At the r²SCAN level, hexagonal Ti<sub>3</sub>SnB<sub>4</sub> (space group P-6m2, #187) shows a volume per atom of 11.2 Å³/atom. At the r²SCAN level, trigonal ZrSeS (space group P3m1, #156) shows a volume per atom of 25.4 Å³/atom. According to r²SCAN, trigonal CuAsSe<sub>3</sub> (space group P-31m, #162) has a volume per atom of 23.7 Å³/atom. At the r²SCAN level, orthorhombic SrPd (space group Cmcm, #63) shows a volume per atom of 27.1 Å³/atom. According to rev-vdW-DF2, rhombohedral SeS<sub>2</sub> (space group R-3m, #166) has a volume per atom of 21.5 Å³/atom. According to r²SCAN+rVV10, NaCl-type MnTe has a volume per atom of 24.3 Å³/atom. Experiment gives MnTe (Fm-3m) a volume of 26.73 Å³/atom (diffraction). According to r²SCAN, orthorhombic WOsBe (space group Ima2, #46) has a volume per atom of 12.3 Å³/atom. According to r²SCAN, Sb2O3 (space group P21/c) has a volume per atom of 17.7 Å³/atom. As measured, Sb2O3 (Fd-3m) has a volume of 17.10 Å³/atom (diffraction).